Simulation summary

At the rev-vdW-DF2 level, B2S2O9 (space group C2) (+1% biaxial strain in the (001) plane) shows a computed bandgap energy of 6.58 eV.

At the r2SCAN+D3(BJ) level, C12H12CrO6 (space group R3) (at 0.5 GPa) shows a computed bandgap energy of 3.56 eV.

According to PBEsol+SOC, TaHf2S2Se4 (space group Cm, monoclinic) has a computed bandgap energy of 0.00 eV.

At the r²SCAN level, Ag3LaGa2O6 (space group C2/m) (+1% uniaxial strain along [100]) shows a computed bandgap energy of 1.39 eV.

At the HSE06 level, Mg2GdAg (space group I4/mmm, tetragonal) shows a computed bandgap energy of 0.00 eV.

According to HISS, IrPd5Si3 (space group I-4m2, tetragonal) has a computed bandgap energy of 0.00 eV.

According to HSE06, CuGePSe (space group R3m) (+1.5% biaxial strain in the (10-10) plane) has a computed bandgap energy of 0.00 eV.

According to HSE06, MnCo5Sb (space group P4/mmm, tetragonal) has a computed bandgap energy of 0.00 eV.

According to PBEsol, V3Cr3Ge2 (space group Pmm2, orthorhombic) (sheared by +1.5% between the [010] and [001] axes) has a computed bandgap energy of 0.00 eV.

At the DD-RSH-CAM level, Ba2ZnO2Cl2 (space group C2/m, monoclinic) shows a computed bandgap energy of 6.99 eV.

According to SCAN, Ga4TaNb3O16 (space group C2) (-1.2% uniaxial strain along [001]) has a computed bandgap energy of 3.76 eV.

According to HSE06, D019 WIr3 (space group P6_3/mmc, hexagonal) has a computed bandgap energy of 0.00 eV.

According to HSE06, Cd3Zn3S2Se4 (space group Pm, monoclinic) (+0.8% (001) biaxial strain) has a computed bandgap energy of 1.77 eV.

According to HSE06+D3(BJ), HfPt2Se3Te3 (space group P3m1, trigonal) has a computed bandgap energy of 0.00 eV.

At the r²SCAN level, PtReS4 (space group C2/m, monoclinic) shows a computed bandgap energy of 0.00 eV.

At the r2SCANh level, GaAlSb2 (space group P-4m2, tetragonal) (P-4m2 site ordering, fraction of unlike pairs = 22%) shows a computed bandgap energy of 1.38 eV.

According to HSE06, TaNbW2 (space group Pmmm, orthorhombic) (+3% (001) biaxial strain) has a computed bandgap energy of 0.00 eV.

According to HISS, Ni3Sb2 (space group Ibam, orthorhombic) (+1% (001) biaxial strain) has a computed bandgap energy of 0.00 eV.

At the r²SCAN level, LaAgZn2Si (space group Imm2) shows a computed bandgap energy of 0.00 eV.

At the r²SCAN level, Ti3Cu2In3 (space group P-62m, hexagonal) (+0.8% (0001) biaxial strain) shows a computed bandgap energy of 0.00 eV.

When CdTiO3 (R-3) is measured, the band gap is 3.98 eV (film, 125.07 nm, UV-Vis transmission). At the r²SCAN level, ilmenite CdTiO3 shows a computed bandgap energy of 3.48 eV.

According to rev-vdW-DF2, Bi3S3O2 (space group I4/mmm, tetragonal) has a computed bandgap energy of 0.31 eV.

According to HSE06, RuCo4Ni5 (space group P3m1, trigonal) has a computed bandgap energy of 0.00 eV.

At the HSE06 level, Ba2PbZr3O9 (space group C2, monoclinic) (+2.4% (100) biaxial strain) shows a computed bandgap energy of 4.63 eV.

At the r²SCAN level, Ti2SiGe (space group C2/m, monoclinic) (ε_biax = +1% in the (100) plane, all other strains zero) shows a computed bandgap energy of 0.00 eV.

At the WC level, Rb2KAs (space group P63/mmc) (-0.5% biaxial strain in the (0001) plane) shows a computed bandgap energy of 0.00 eV.

According to HSE06, V4AuAlB2 (space group P-6m2, hexagonal) has a computed bandgap energy of 0.00 eV.

At the HSEsol+SOC level, TaNbPd6 (space group P-6m2) (+1% biaxial strain in the (11-20) plane) shows a computed bandgap energy of 0.00 eV.

According to HSE06, KAgHgS2 (space group C2/m, monoclinic) (+3% (010) biaxial strain) has a computed bandgap energy of 1.18 eV.

According to HSE06, Fe2Cu4SeS3 (space group Cm) (remark: doubtful: the run may have ended in a false, metastable or unconverged electronic or spin state) has a computed bandgap energy of 0.00 eV.

At the rSCAN level, Ti6Ga2S (space group Fm-3m, cubic) (remark: doubtful: the gap is so narrow that the bands may be crossed or inverted) shows a computed bandgap energy of 0.14 eV.

At the PBEsol level, B7As3Sb4 (space group R3, rhombohedral) (-3.6% (0001) biaxial strain) shows a computed bandgap energy of 0.50 eV.